Calculated properties

- Y5Ru2Bi in I4/mcm: r2SCAN atomic volume 25.8 Å³ per atom
- Cl6 Hf1 Hg1 Tl2 in R3: r2SCAN+rVV10 atomic volume 32.8 Å³ per atom
- Fr3LiF4 in C2/m: r2SCAN atomic volume 23.9 Å³ per atom
- F7 Pd1 Y1 in P2_1/c: r2SCAN atomic volume 13.7 Å³ per atom
- CsCdIrBr6 in P312: r2SCAN+rVV10 atomic volume 35.9 Å³ per atom
- Br6 H1 Np1 in C2/m: r2SCAN+rVV10 atomic volume 30.9 Å³ per atom
- Ge3 Mn1 Rh4 Sr2 in P-4m2: r2SCAN atomic volume 18.7 Å³ per atom
- O14 P5 Sm1 in P2_1/c: r2SCAN atomic volume 12.8 Å³ per atom; vs experiment: volume = 12.71 Å³/atom (diffraction)
- Bi3 Sb2 Sc6 Te1 in C2/m: r2SCAN+rVV10 atomic volume 25.9 Å³ per atom
- C9H12ClN3O4 in P-1: r2SCAN+rVV10 atomic volume 8.9 Å³ per atom
- Br3 Fe2 O1 in C2/m: r2SCAN+U+rVV10 atomic volume 21.9 Å³ per atom
- CaAgTeBr in R-3m: r2SCAN+rVV10 atomic volume 29.1 Å³ per atom
- Cl6 In1 K2 Pm1 in R3: r2SCAN+rVV10 atomic volume 33.0 Å³ per atom
- Ba1 Mg1 Mn1 Te3 in Cmcm: r2SCAN+rVV10 atomic volume 30.9 Å³ per atom
- Au1 Br8 Ga2 Rb1 in P-3: r2SCAN+rVV10 atomic volume 30.9 Å³ per atom
- Ag1 Cu1 I4 Tl2 in I-42m: r2SCAN+rVV10 atomic volume 31.9 Å³ per atom
- Li2BaBe4O6 in P4/ncc: r2SCAN atomic volume 9.0 Å³ per atom
- BaRhAsF in P4/nmm: r2SCAN atomic volume 20.7 Å³ per atom
- NiCoAsO6 in P-31c: r2SCAN+U atomic volume 9.4 Å³ per atom
- Ag1 Mg6 Rh1 in I4/mmm: r2SCAN atomic volume 19.1 Å³ per atom
- DyPdSn in Pnma: r2SCAN atomic volume 21.9 Å³ per atom; vs experiment: volume = 21.63 Å³/atom (diffraction)
- Ir2 Mg5 Y1 in Immm: r2SCAN atomic volume 20.4 Å³ per atom
- Au1 Bi1 Li2 in F-43m: r2SCAN atomic volume 19.2 Å³ per atom; vs experiment: volume = 18.38 Å³/atom (diffraction)
- Nb6 Sn1 V1 in Pm-3: r2SCAN atomic volume 17.9 Å³ per atom
- Cl3 I1 Tc1 in Cc: r2SCAN+rVV10 atomic volume 28.1 Å³ per atom
- Dy2 Hg1 O4 in C2/m: r2SCAN atomic volume 14.8 Å³ per atom
- Pd3 Pt3 Zr2 in Pmmm: r2SCAN atomic volume 16.1 Å³ per atom
- CaMgPd2Si2 in P-3m1: r2SCAN atomic volume 18.2 Å³ per atom
- Co1 Ge2 Mg1 O6 in P-1: r2SCAN+U atomic volume 11.0 Å³ per atom
- Cl6 Cs1 Na2 Pu1 in R3: r2SCAN+rVV10 atomic volume 29.2 Å³ per atom
- Pd1 Ta4 W3 in Pmmm: r2SCAN atomic volume 16.7 Å³ per atom
- C16H15Cl2NO2S in P-1: r2SCAN+rVV10 atomic volume 10.3 Å³ per atom